Simulation summary

[r²SCAN] Tc3BaN6 [No. 189]: formation energy = -0.35 eV per atom
[r2SCAN+rVV10] Cu2MgTe2 [P-3m1]: formation energy = -0.35 eV per atom
[r²SCAN] HfSiO4 [No. 141]: formation energy = -3.45 eV per atom [observed: formation enthalpy = -2050.6 kJ/mol (hafnon (zircon structure), 298 K, drop solution calorimetry)]
[r²SCAN] W7AlLiSi13N28 [No. 146]: formation energy = -1.10 eV per atom
[HSE] TcBaO3 [No. 221]: formation energy = -2.26 eV per atom
[r²SCAN] IrTa5Si2 [No. 140]: formation energy = -0.56 eV per atom
[r²SCAN] SnBiTe [No. 164]: formation energy = -0.10 eV per atom
[r²SCAN] NiBe2 [R3m]: formation energy = -0.21 eV per atom
[HSE] IrV3Lu4B16 [No. 6]: formation energy = -0.78 eV per atom
[r2SCAN+rVV10] Ga7Te10 [No. 155]: formation energy = -0.39 eV per atom [observed: formation enthalpy = -958 kJ/mol (relying on a tabulated enthalpy of Ga₂Te₃, at 298 K, by the electromotive force method)]
[r²SCAN] Au5Si3 [No. 10]: formation energy = 0.11 eV per atom
[r²SCAN] Li2Lu2Y4N7 [R3m]: formation energy = -1.63 eV per atom
[r²SCAN] Rb2UWSb2O12 [Pmc21]: formation energy = -2.27 eV per atom
[r²SCAN] IrOs2Zr6 [No. 139]: formation energy = -0.47 eV per atom
[r2SCAN+rVV10] Al4InAgTe8 [No. 5]: formation energy = -0.48 eV per atom
[r2SCAN+rVV10] WV2Se3S3 [No. 185]: formation energy = -0.85 eV per atom
[r²SCAN] Sn6LaCa [No. 225]: formation energy = -0.46 eV per atom
[r2SCAN+rVV10] SiP [No. 167]: formation energy = -0.16 eV per atom [observed: SiP (Cmc21): formation enthalpy = -62 kJ/mol (298 K, relative to white phosphorus)]
[r²SCAN] Bi3LaGe3Se3S9 [No. 9]: formation energy = -0.67 eV per atom
[r2SCAN+U] Cu3Y3O8 [No. 4]: formation energy = -2.44 eV per atom
[PBE0] Mg2NaKH2F4 [No. 71]: formation energy = -2.33 eV per atom
[GGA-PBEsol] Sn4InSr [No. 65]: formation energy = -0.21 eV per atom
[r²SCAN] PtGeO4 [P2/m]: formation energy = -1.18 eV per atom
[r2SCAN+U] Ti5Cr4GeO18 [No. 2]: formation energy = -2.80 eV per atom
[r2SCAN+U] CuKO2 [No. 12]: formation energy = -1.09 eV per atom
[r2SCAN+U] ordered Hf0.8Ti0.2O [No. 157]: formation energy = -2.81 eV per atom
[r2SCAN+U] RbCrV3O8 [Cm]: formation energy = -2.44 eV per atom
[r2SCAN+rVV10] Mg3P8Te3 [P21/m]: formation energy = -0.36 eV per atom
[r2SCAN+rVV10] ZnCu3Po4 [No. 121]: formation energy = 0.09 eV per atom
[r²SCAN] Ru4NdLa4As2P2O6 [No. 139]: formation energy = -2.36 eV per atom
[GGA-PBEsol] AgRhScDy [No. 216]: formation energy = -0.56 eV per atom
[r2SCAN+U] Ni5GeO8 [C2/m]: formation energy = -1.27 eV per atom